Computed values

At the GGA-PBEsol level, a silicon atom occupying an indium lattice site in rhombohedral HgIn in #166 (+2.4% equibiaxial strain parallel to (0001), Si doping level 4%) shows a unit-cell edge length a of 3.683 Å, a lattice parameter c of 12.65 Å, an average distance from the dopant site to its 6 nearest neighbors of 2.796 Å and a volumetric strain based on volume per atom of -1.366 %.

According to GGA-PBEsol, a germanium atom occupying a boron lattice site in trigonal Ga$_5$BAs$_6$ in #156 (on 1 of 4 sublattice sites) has a unit-cell edge length a of 3.966 Å, a lattice parameter c of 19.27 Å, a ⟨d$_{NN}$⟩ at the dopant site of 2.441 Å and a volumetric strain based on volume per atom of 1.858 %.

At the r²SCAN level, a boron atom occupying a carbon lattice site in trigonal K$_2$PtC$_2$ in #164 (8.33% B doping) shows a unit-cell edge length a of 5.155 Å, a lattice parameter c of 5.236 Å, a ⟨d$_{NN}$⟩ at the dopant site of 1.402 Å and a volumetric strain based on volume per atom of 1.445 %.

At the GGA-PBEsol level, orthorhombic InGaAlSb$_3$ in #44 shows a unit-cell edge length a of 4.430 Å, a cell parameter along the b axis of 4.437 Å, a lattice parameter c of 18.78 Å, a density of 5.190 g/cm^3, an average nearest-neighbour interatomic distance of 2.692 Å and a minimum interatomic distance of 2.666 Å.

According to GGA-PBEsol, a tungsten atom occupying a niobium lattice site in monoclinic YNbO$_4$ in #13 (on 1 of 4 sublattice sites) has a unit-cell edge length a of 5.093 Å, a cell parameter along the b axis of 5.412 Å, a lattice parameter c of 5.272 Å, an average distance from the dopant site to its 4 nearest neighbors of 1.906 Å and a volumetric strain based on volume per atom of 0.142 %.

In the lab, PtO2 (P-3m1) shows a = 3.1, c = 4.16 Å (powder). According to PBE+D3(BJ), alpha-PtO2 in P-3m1 has a unit-cell edge length a of 3.146 Å and a lattice parameter c of 4.148 Å.

At the GGA-PBEsol level, rhombohedral InGaPSb in #160 (at a (0001) biaxial strain of -0.75%, indices referred to the ordered structure's axes) shows a unit-cell edge length a of 4.207 Å and a lattice parameter c of 20.82 Å.

At the GGA-PBEsol level, a phosphorus atom occupying an oxygen lattice site (site 2 of 4) in monoclinic LaYNb$_2$O$_8$ in #5 (12.5% P doping) shows a unit-cell edge length a of 7.481 Å, a cell parameter along the b axis of 11.88 Å, a lattice parameter c of 5.221 Å, a ⟨d$_{NN}$⟩ at the dopant site of 2.506 Å and a volumetric strain based on volume per atom of 12.16 %.